Computed values

GGA-PBE predicts that rocksalt RbF has a lattice constant a of 5.737 Å, a volumetric mass density of 3.675 g/cm^3, a ⟨d_NN⟩ of 2.868 Å and a closest atom–atom distance of 2.868 Å. Experiment gives it a = 5.63 Å (NaCl structure, x-ray diffraction) and a density of 3.74 g/cm³ (rock-salt). GGA-PBE predicts that RhAuPb4(100) surface (I422) (10.7 Å thick film) has a specific surface energy of 0.36 J/m^2. DFT-LDA gives InAl2N3 (P3m1) a calculated largest spacing between adjacent energy levels near the Fermi level of 1.026 eV and a calculated E_gap (HOMO-LUMO) of 1.026 eV. GGA-PBEsol predicts that orthorhombic tridymite (SiO2) (C2221) has a lattice constant a of 4.982 Å, a lattice parameter b of 8.841 Å, a lattice constant c of 8.311 Å, a volumetric mass density of 2.180 g/cm^3, a ⟨d_NN⟩ of 1.615 Å and a closest atom–atom distance of 1.610 Å. Experimentally, it has a = 5.034, b = 8.755, c = 8.212 Å (diffraction, on the paper's own axes) and a density of 2.26 g/cm³ (α-tridymite, natural mineral). DFT-LDA gives the (10-10) surface of wurtzite GaN (P63mc) (11.0 Å film) (remark: doubtful: it includes the strain energy of another functional's geometry) a specific surface energy of 1.99 J/m^2. SevenNet-l3i5 (machine-learned potential) predicts that a phosphorus-for-tellurium substitution (PTe) in Mo2S2SeTe (P3m1) (sublattice concentration 1/4) (remark: doubtful: it includes the strain energy of another functional's geometry) has a substitution energy E_sub of -0.50 eV. GGA-PBE predicts that Ge3STe2 (Cm) (remark: doubtful: it includes the strain energy of another functional's geometry) has a formation energy per atom of -0.12 eV/atom. PET-OMat-S (machine-learned potential) gives a neutral zinc-on-cadmium antisite defect (ZnCd) (site 2 of 2) in ZnCd5Te6 (P31m) (36-atom supercell, referenced to the pure elements) an E_form of 0.09 eV. r2SCAN+D3(BJ) predicts that a two-dimensional (2D) nanosheet of TaWS2Te2 (Cm) (1L) has a formation energy per atom of -0.52 eV/atom. GGA-PBEsol predicts that a neutral oxygen vacancy (VO) (next to 2 Nb) in Sr2NbTiO6 (P4/mmm) (30-site supercell) has a density of states N(E) averaged over approximately E_F ± 0.4 eV of 0.272 states/eV per atom. r²SCAN predicts that a gold-for-rhodium substitution (AuRh) in RuRhAl2 (P4/mmm) (12.5% Au-doped) has a density of states N(E) averaged over approximately E_F ± 0.4 eV of 0.283 states/eV per atom. DFT-LDA gives ordered Ge0.5Si0.5O2(100) surface (P-421m) (6.5 Å thick film) a specific surface energy of 1.49 J/m^2.